Task: estimate the PBEsol result for bismuth lead oxide (Bi$_{2}$Pb$_{2}$O$_{7}$) in Fd$\bar{3}$m, no. 227.
Answer: mean electron mass 2.42 electron masses

Q: What does PET-MAD-S 1.6 (machine-learned potential) give for Hf$_{2}$CAs in P6$_{3}$/mmc, no. 194?
A: The volume is 15.7 Å³ per atom.

Q: What does r2SCAN give for wolframite-type magnesium tungsten oxide (-1.5% strain along [010], no Poisson relaxation)?
A: The energy relative to the unstrained cell is 2.183 meV/atom and the uniaxial stress, positive in tension is -3.784 GPa.

Q: What does PBEsol give for the U-Fe-Ga compound UFeGa$_{5}$ in P4/mmm, no. 123 (+3% strain along [110], no Poisson relaxation) (remark: doubtful)?
A: The mean distance to the nearest neighbour is 2.612 Å, the shortest distance from Fe to its first shell of neighbours is 2.478 Å and the longest distance from Fe to its first shell of neighbours is 2.478 Å.

Experiment gives C10H15N3O8 (P1) at ambient pressure a volume of 8.78 Å³/atom (291 K, diffraction).
Q: What does r²SCAN+D3(BJ) give for C10H15N3O8 in P1 (at 2 GPa)?
A: The volume is 7.7 Å³ per atom.

Task: estimate the PBEsol result for ordered Mg$_{0.2}$Zn$_{0.8}$Se$_{0.8}$Te$_{0.2}$ in Imm2, no. 44.
Answer: theoretical smallest direct gap 1.121 eV

Q: What does r2SCAN give for ordered InP$_{0.2}$As$_{0.6}$Sb$_{0.2}$ in Imm2, no. 44 (remark: doubtful: the gap is so narrow that the bands may be crossed or inverted)?
A: The theoretical band gap is 0.05 eV.

Task: estimate the EAM (force field) result for the Fe-Pt-Pd-Cu compound FePtPdCu in I$\bar{4}$m2, no. 119.
Answer: volume 13.0 Å³ per atom

Q: What does r2SCAN give for PtCu15 in P-6m2?
A: The volume is 11.8 Å³ per atom.

Task: estimate the HSE06 result for CuAgCdGeSe$_{2}$Te$_{2}$ in P1, no. 1 (-2% uniaxial strain parallel to [010]).
Answer: theoretical band gap 0.69 eV

Task: estimate the PBEsol+D3 result for the Ba-Al compound BaAl$_{4}$ in I4/mmm, no. 139 (+1.5% (001) biaxial strain, out-of-plane dimension fixed).
Answer: density of states within about 0.2 eV of the Fermi level 0.289 states/eV per atom, energy relative to the unstrained cell 3.843 meV/atom and mean in-plane stress, positive in tension 1.728 GPa

Q: What does HSE06 give for tin zinc telluride (Sn$_{3}$Zn$_{2}$Te$_{5}$) in R$\bar{3}$m, no. 166 (remark: doubtful: it includes the strain energy of another functional's geometry)?
A: The energy of formation is -0.25 eV per atom.

Q: What does rVV10 give for C$_{6}$H$_{12}$N$_{2}$S$_{4}$ in P$\bar{1}$, no. 2 (at 4 GPa)?
A: The lowest optical phonon at the zone centre (negative if imaginary) is 90.57 cm⁻¹.

Q: What does rVV10 give for ordered Sn$_{0.5}$Ge$_{0.5}$Se$_{0.5}$Te$_{0.5}$ in R3m, no. 160?
A: The hole mass (harmonic mean over directions) is 0.296 m_e, the shear modulus (Hill average) is 16.01 GPa, the Young's modulus (Hill average) is 41.61 GPa, the elastic constant C11 is 76.24 GPa and the elastic constant C12 is 21.93 GPa.

Q: What does SevenNet-0 (machine-learned potential) give for ordered Si$_{1.5}$Ge$_{0.5}$C$_{3}$ in Cm, no. 8 (+1.2% uniaxial strain parallel to [100])?
A: The energy relative to the unstrained cell is 1.318 meV/atom and the uniaxial stress, positive in tension is 3.639 GPa.

Task: estimate the SevenNet-0 (machine-learned potential) result for copper bismuth oxide (Cu$_{2}$Bi$_{2}$O$_{7}$) in C2/m, no. 12 (remark: doubtful: it relaxed to a cell whose proportions differ from the given one's by over 8%).
Answer: lowest optical phonon at the zone centre (negative if imaginary) -91.65 cm⁻¹

Q: What does r2SCAN give for Ba3Nb2TiO9 in P-3m1?
A: The volume is 13.5 Å³ per atom.

Q: What does r2SCAN give for Al$_{3}$B$_{3}$Sb$_{4}$As$_{2}$ in P3m1, no. 156 ((0001) biaxial strain, ε = -1.6%)?
A: The lattice constant a is 3.860 Å, the lattice constant c is 19.79 Å, the density is 4.879 g/cm³, the mean distance to the nearest neighbour is 2.331 Å, the shortest distance from Al to its first shell of neighbours is 2.406 Å and the longest distance from Al to its first shell of neighbours is 2.668 Å.

Task: estimate the HSEsol result for calcium ruthenium iron phosphide (CaRuFeP$_{2}$) in I$\bar{4}$m2, no. 119 (keeping the SrRuFeP$_{2}$ lattice).
Answer: density of states within about 0.2 eV of the Fermi level 0.306 states/eV per atom

Task: estimate the r2SCAN result for the Ti-Ir-Ga compound Ti$_{5}$IrGa$_{2}$ in I4/mmm, no. 139.
Answer: elastic constant C33 187.7 GPa, elastic constant C44 94.16 GPa, Poisson's ratio (Hill average) 0.300, longitudinal speed of sound in a polycrystal 5.634 km/s, transverse speed of sound in a polycrystal 3.010 km/s and elastic Debye temperature 401.7 K

Task: estimate the MACE-MPA-0 (machine-learned potential) result for ordered Mn$_{2}$FeGe$_{0.5}$Si$_{0.5}$ in P$\bar{4}$m2, no. 115.
Answer: energy of formation -0.21 eV per atom

Task: estimate the r2SCAN result for the Ni-Ag-Pt compound NiAgPt$_{5}$ in R3m, no. 160.
Answer: volume 15.0 Å³ per atom

Q: What does rev-vdW-DF2 give for LiO$_{2}$F in P4$_{2}$/ncm, no. 138 (remark: doubtful)?
A: The volume is 13.4 Å³ per atom.

Task: estimate the r2SCAN result for the Y-Li-In compound Y$_{5}$LiIn$_{4}$ in P4/mmm, no. 123 (at 3 GPa).
Answer: change in volume -4.901 %

Task: estimate the HISS result for the Ba-Ni-Sn compound Ba$_{2}$Ni$_{2}$Sn in C2/c, no. 15.
Answer: density of states within about 0.2 eV of the Fermi level 0.559 states/eV per atom

Q: What does HSE06 give for Cd2Hg3S2Se3 in Cm?
A: The theoretical band gap is 0.64 eV.

Task: estimate the r2SCAN result for tungsten antimonide (WSb$_{2}$) in I4/mcm, no. 140.
Answer: volume 21.0 Å³ per atom

Q: What does PET-MAD-S 1.6 (machine-learned potential) give for RbIF$_{6}$ in R$\bar{3}$m, no. 166 (remark: without LO-TO splitting)?
A: The top optical phonon is 582 cm⁻¹.

Q: What does PBEsol+D3 give for SnCd$_{3}$SeTe$_{3}$ in Amm2, no. 38?
A: The density of states within about 0.2 eV of the Fermi level is 0.137 states/eV per atom.

Q: What does PBEsol give for delafossite copper(I) gallium oxide in R$\bar{3}$m, no. 166 (sheared by +2.25% between the [1$\bar{1}$00] and [0001] axes)?
A: The mean electron mass is 0.47 electron masses.

Q: What does HSE06 give for C6H18Cr2N12 in R-3 (+1.6% uniaxial strain along [1-100])?
A: The net moment is 0.16 μB per atom.

Task: estimate the r2SCAN result for ordered Ti$_{2}$IrSi$_{1.5}$Ge$_{0.5}$ in Amm2, no. 38.
Answer: density of states within about 0.2 eV of the Fermi level 0.484 states/eV per atom